Simulation summary

r2SCAN+rVV10 gives CNV2 (Amm2) a volume per atom of 9 Å³/atom.

DFT-PBEsol gives BiLa3O12Sc4 (P1) (+2% biaxial strain in the (001) plane) a volume per atom of 14 Å³/atom.

DFT-PBEsol gives AgAuI2 (P63/mmc) a volume per atom of 35 Å³/atom.

DFT-PBEsol predicts that Ga5N3As2 (R3m) has a volume per atom of 15 Å³/atom.

DFT (LDA) gives Mg2Sc2Cu (I4/mmm) (-1% uniaxial strain along [100]) a volume per atom of 19 Å³/atom.

MACE-MPA-0 (machine-learned potential) predicts that Fe2Pt (Fm-3m) has a volume per atom of 17 Å³/atom.

PET-OMat-S+D3(BJ) (machine-learned potential) gives O2Te (Pmc2_1) a volume per atom of 15 Å³/atom. Measurements on O2Te (P41212) find a volume of 14.70 Å³/atom (diffraction).

mBEEF gives BrCaI2K (Cmcm) a volume per atom of 39 Å³/atom.